Calculated properties

Compound & Symmetry & Case & experimental value & Theory & Remark & Result \\
\hline
Mg1 Mn3 S1 Se1 Te2 & No. 6 & - & - & HSE06 & not the ground state & net magnetization 1.88 Bohr magnetons per atom \\
Re3 Se4 Te2 & No. 164 & - & - & r2SCAN & - & DOS near E$_{F}$ (about ±0.2 eV) 0.743 states/eV per atom \\
Mg2CuPt3Zn6 & Imm2 & - & - & PBEsol & - & formation enthalpy -0.39 eV/atom \\
antiperovskite Lu$_{3}$AlC & - & - & - & WC & - & DOS near E$_{F}$ (about ±0.2 eV) 0.194 states/eV per atom \\
Au2 Ca1 S1 Si1 Te3 & No. 8 & - & - & PBEsol & without LO-TO splitting & maximum zone-center phonon frequency (no LO-TO splitting) 466 1/cm \\
S1 Sc3 Se2 & No. 71 & uniaxial strain ∥ [001]: +2%, transverse dimensions constant & - & SevenNet-0 (machine-learned potential) & - & frequency of the lowest Γ-point optical mode (negative values denote imaginary frequencies) 75.29 1/cm \\
Cl4 F2 Ge1 K2 & No. 139 & - & - & PBEsol & - & low-frequency dielectric constant 8.7 \\
Ag1 Ca2 P2 Pd1 & No. 187 & - & - & rVV10 & - & DOS near E$_{F}$ (about ±0.2 eV) 0.329 states/eV per atom \\
LaIr2B2N & I4/mmm & -0.8% uniaxial strain along [001] & - & HSE03 & - & DOS near E$_{F}$ (about ±0.2 eV) 0.108 states/eV per atom; strain energy 0.715 meV/atom; uniaxial stress (tension positive) -1.972 GPa \\
Au1 Cu1 Hf1 In1 & No. 216 & - & - & PBEsol & - & volume 17.4 Å³/atom \\
LiThNSe & R-3m & +4.5% shear strain between [11-20] and [1-100] & - & r2SCAN & - & frequency of the lowest Γ-point optical mode (negative values denote imaginary frequencies) 82.77 1/cm \\
Cl6 Cs2 In1 Li1 & No. 164 & uniaxial strain ∥ [1$\bar{1}$00]: +1.5%, transverse dimensions constant & unstrained Cl6 Cs2 In1 Li1 (R-3m): highest zone-centre phonon = 321 cm⁻¹ (powder, Raman) & HSE06 & without LO-TO splitting & maximum zone-center phonon frequency (no LO-TO splitting) 323 1/cm \\
Ca1 Sn2 Te3 & No. 164 & - & - & r2SCAN & - & unit-cell parameter a 4.520 angstrom; unit-cell parameter c 11.13 angstrom; volumetric mass density 5.566 g/cm3; nearest-neighbor distance averaged over all atoms 3.196 angstrom \\
Ag5 Sn1 & No. 189 & +2% biaxial (0001) strain at constant perpendicular cell length & - & PBEsol & - & DOS near E$_{F}$ (about ±0.2 eV) 0.324 states/eV per atom; mean in-plane stress (negative in compression) 4.312 GPa \\
As1 F1 O1 & No. 33 & uniaxial strain ∥ [001]: +3%, transverse dimensions constant & - & r²SCAN+D3(BJ) & - & frequency of the lowest Γ-point optical mode (negative values denote imaginary frequencies) 48.99 1/cm \\
KMg4Sb3 & P4/mmm & - & - & PBEsol+D3(BJ) & - & volume 27.7 Å³/atom \\
Cu1 Mo2 Nb1 & No. 123 & - & - & HSE06 & - & calculated band gap E$_{g}$ 0.00 eV \\
In4 N1 P3 & No. 160 & +1% (0001) biaxial strain & - & r2SCAN & - & unit-cell parameter a 4.062 angstrom; unit-cell parameter c 39.32 angstrom; volumetric mass density 5.020 g/cm3; nearest-neighbor distance averaged over all atoms 2.418 angstrom; minimum distance from P to its nearest neighbors 2.517 angstrom; largest P–ligand distance in the first coordination shell 2.554 angstrom \\
Be2 Cd2 S3 Se1 & No. 25 & - & - & PET-OMat-S (machine-learned potential) & - & bulk modulus K 66 GPa \\
D019 Ni$_{3}$In & - & [1$\bar{1}$00] axis strained uniaxially by -2.4% & - & r2SCAN & - & net magnetization 0.21 Bohr magnetons per atom \\
chalcopyrite copper indium ditelluride & - & - & Poisson's ratio = 0.313, longitudinal speed of sound = 3.52 km/s (at room temperature, by ultrasonic pulse-echo, on a polycrystal), transverse speed of sound = 1.853 km/s (polycrystal, 295 K, ultrasonic pulse-echo), Debye temperature = 195 K (chalcopyrite, calorimetric, 0 K value, low-temperature specific heat) & PBEsol & - & C$_{44}$ 28.51 GPa; highest Γ-point phonon frequency of the simulation cell 179.7 1/cm; isotropic Poisson ratio (VRH) 0.320; v$_{L}$ (polycrystal) 3.598 km s⁻¹; transverse acoustic velocity v$_{T}$ in polycrystalline form 1.851 km s⁻¹; elastic Debye temperature θ$_{D}$ 199.5 K \\
zinc-blende AlP & F-43m & +3.6% uniaxial strain along [111], other dimensions held & - & r²SCAN+D3(BJ)-ATM & - & strain energy 14.46 meV/atom; uniaxial stress (tension positive) 6.188 GPa \\
rubidium tribromide & No. 2 & fixed KBr$_{3}$ cell & - & HSE06 & - & nearest-neighbor distance averaged over all atoms 2.750 angstrom; average Rb-site bond length (8 nearest neighbors) 3.524 angstrom \\
Hg1 Pd10 Zn1 & No. 12 & - & - & r2SCAN & - & DOS near E$_{F}$ (about ±0.4 eV) 1.121 states/eV per atom \\
Ag2 Cu1 & No. 139 & - & - & SevenNet-l3i5 (machine-learned potential) & - & volume 16.0 Å³/atom \\
Rh2 Ru1 Ti3 & No. 123 & - & - & PET-OMat-S (machine-learned potential) & - & bulk modulus K 186 GPa \\
Pt1 S6 Sn1 Ti1 & No. 146 & -2.4% (0001) biaxial strain & - & HSE06+D3(BJ) & - & frequency of the lowest Γ-point optical mode (negative values denote imaginary frequencies) -86.74 1/cm \\
Cu2 Ga1 P4 Sn1 & No. 82 & - & - & HSE06 & doubtful: it includes the strain energy of another functional's geometry & formation enthalpy 0.03 eV/atom \\
Cd1 Na2 Se4 Si1 & No. 121 & - & - & N12 & - & formation enthalpy -0.71 eV/atom \\
I2 Li4 O1 & No. 139 & fixed Li$_{4}$OBr$_{2}$ cell & - & PBEsol+D3(BJ) & - & calculated E$_{g}$^dir 4.607 eV \\
KRb3Ag2Sb2 & Pm & - & - & r2SCAN & - & low-frequency dielectric constant 10.5 \\
B19 WIr & - & +1.6% (001) biaxial strain & - & r²SCAN+SOC & - & DOS near E$_{F}$ (about ±0.2 eV) 0.593 states/eV per atom; mean magnitude of the group velocity on the Fermi surface 5.348 10⁵ m/s; strain energy 17.32 meV/atom; mean in-plane stress (negative in compression) 11.34 GPa \\